First-principles data

PBEsol predicts that tetragonal Bi2O2Se in I4/mmm, No. 139 (-2.4% uniaxial strain along [001]) has a V/N of 18.0 Å³ per atom. As measured, unstrained Bi2O2Se (I4/mmm) has a volume of 18.49 Å³/atom (diffraction).
rSCAN gives cubic PbCaHfZrO6 in F-43m, No. 216 a theoretical lowest direct band-gap energy E_dir of 3.702 eV.
PBEsol predicts that FeCoPdCu in Pmmm (-3% biaxial strain in the (001) plane) has a largest Pd–ligand distance in the first coordination shell of 2.641 Å and an ε_zz (z normal to the (001) plane) of 3.094 %.
WC predicts that rhombohedral Mg2AsI in R3m, No. 160 has a theoretical lowest direct band-gap energy E_dir of 0.682 eV.
SevenNet-0 (machine-learned potential) gives tetragonal LuInTe2 in I4/mcm, No. 140 a ΔE_f of -0.75 eV atom⁻¹.
PBEsol gives an atomically thin sheet of CrTaSe4 an average nearest-neighbor distance ⟨d_NN⟩ of 2.495 Å, a thickness between the outermost atoms of 3.220 Å, a length of lattice vector a of 3.443 Å, a lattice parameter b of 5.849 Å and a Se-site bond length averaged over the 3 nearest neighbours of 2.526 Å.
PET-MAD-S 1.6 (machine-learned potential) predicts that orthorhombic TiSiO4 in Cmmm, No. 65 (+0.5% biaxial strain in the (010) plane) (remark: without LO-TO splitting) has a maximum zone-center phonon frequency (no LO-TO splitting) of 858 cm-1.
GFN1-xTB (tight binding) gives hexagonal ordered W0.25Mo0.75Se2 in P-6m2, No. 187 (-1% uniaxial strain along [1-100]) a theoretical energy band gap of 1.01 eV.